{"formula": "MoCr3B4", "sg": "Amm2", "xc": "DFT-PBEsol", "unit-cell parameter a [Å]": 5.890, "unit cell dimension b [Å]": 2.969, "lattice parameter c [Å]": 7.961}
{"formula": "Ga3AlAs4", "sg": "I222", "case": "Sn_Al center, biaxial ε∥ = +0.5% on (100), doping level 1/4", "xc": "DFT-PBEsol", "unit-cell parameter a [Å]": 5.756, "unit cell dimension b [Å]": 5.717, "lattice parameter c [Å]": 11.44, "⟨d⟩ from the doped site to its 4 NNs [Å]": 2.627, "atomic volume change ΔΩ/Ω0 [%]": 1.601}
{"formula": "HfW2ZrSi4", "sg": "Pm", "xc": "DFT-r2SCAN", "unit-cell parameter a [Å]": 6.235, "unit cell dimension b [Å]": 4.040, "lattice parameter c [Å]": 9.954, "density ρ [g/cc]": 9.936, "average nearest-neighbour interatomic distance [Å]": 2.555, "∠(a, c) of the conventional cell [°]": 91.78}
{"formula": "CdSiAs2", "sg": "R3m", "xc": "DFT-PBE", "unit-cell parameter a [Å]": 4.161, "lattice parameter c [Å]": 20.59, "density ρ [g/cc]": 4.686, "average nearest-neighbour interatomic distance [Å]": 2.439, "minimum interatomic distance [Å]": 2.304, "lab value": "CdSiAs2 (chalcopyrite, I-42d): density 5.12 g/cm³ (from lattice constants)"}
{"formula": "C14 Mg2Y", "case": "Sr_Y center, doped with 25% strontium", "xc": "DFT-PBEsol", "unit-cell parameter a [Å]": 6.092, "lattice parameter c [Å]": 9.876, "⟨d⟩ from the doped site to its 16 NNs [Å]": 3.634, "atomic volume change ΔΩ/Ω0 [%]": 4.424}
{"formula": "GeSi5", "sg": "P2/m", "case": "Al substituting for Ge, 1 in 4", "xc": "DFT-PBEsol", "unit-cell parameter a [Å]": 5.462, "unit cell dimension b [Å]": 3.878, "lattice parameter c [Å]": 11.65, "⟨d⟩ from the doped site to its 4 NNs [Å]": 2.433, "atomic volume change ΔΩ/Ω0 [%]": 0.577}
{"formula": "C15 HfFe2", "xc": "DFT-PBE", "unit-cell parameter a [Å]": 6.981, "lab value": "a = 7.02 Å"}
{"formula": "SnGeSe4", "sg": "P2/m", "case": "+1.5% biaxial strain in the (100) plane (hexagonal {0001})", "xc": "PBE+D3(BJ)", "unit-cell parameter a [Å]": 5.779, "unit cell dimension b [Å]": 3.778, "lattice parameter c [Å]": 6.564}